Q: What does optB88-vdW give for Ga substituting for Sn (site 1 of 3) in Ba2AgIn3Sn4 [C222] (1 in 12)?
A: The electronic density of states near the Fermi level (within about 0.4 eV) is 0.352 states/eV per atom.

Q: What does HSE12 give for a (100) slab of MgPt5Al2 [I4/mmm] (slab thickness = 6.0 Å) (remark: doubtful)?
A: The electronic density of states near the Fermi level (within about 0.2 eV) is 0.317 states/eV per atom.

Q: What does rSCAN give for Cs2GeCl5I [I4mm] (remark: doubtful: it includes the strain energy of another functional's geometry)?
A: The ΔE_f is -1.53 eV atom⁻¹.

Q: What does DFT-r2SCAN give for a (010) slab of AgCd2GaSe4 [Cm] (slab thickness = 6.3 Å)?
A: The ionization potential is 5.59 eV.

Task: estimate the DFT-PBEsol result for a (010) slab of Na4GaI5 [C2/m] (slab thickness = 9.1 Å).
Answer: ionization potential 5.08 eV

Q: What does DFT-r2SCAN give for Se_Cl (site 2 of 2) in ordered AgCl0.75Br0.25 [I-42m] (substituted fraction x = 1/12)?
A: The a-axis lattice constant is 5.879 Å, the unit-cell parameter c is 12.69 Å, the doped-site bond distance d_avg, averaged over the 4 nearest neighbours is 2.505 Å and the volumetric strain based on volume per atom is -0.925 %.

Q: What does MS-B86bl give for Mg4PtPdGe2 [P-6m2] (remark: doubtful: it includes the strain energy of another functional's geometry)?
A: The ΔE_f is -0.55 eV atom⁻¹.

Q: What does DFT-PBEsol give for Pd2PtSn2 [Cmc21]?
A: The volume per atom is 17.4 Å^3/atom.

Q: What does DFT-PBEsol give for neutral N_i in Rh2CuGe [Fm-3m] (vs. pure elements, 32 atoms/cell)?
A: The energy of formation is 2.94 eV.

Task: estimate the DFT-HSE06 result for neutral v_O (site 4 of 4) in NaMnO4 (sodium permanganate) [P21/c] (24 atoms per supercell) (remark: doubtful).
Answer: computed max. energy gap near E_F 2.215 eV

Task: estimate the HSE12s result for the (110) surface of AlN [P42/mnm] (13.1 Å film).
Answer: computed smallest valence-to-conduction band gap at the same k-point 3.854 eV
In experiments on AlN (F-43m), the smallest direct gap is 5.93 eV (film, spectroscopic ellipsometry).

Q: What does DFT-r2SCAN give for a (11-20) slab of Co2NiCu3 [P3m1] (slab thickness = 3.7 Å)?
A: The surface formation energy is 2.16 J/m^2.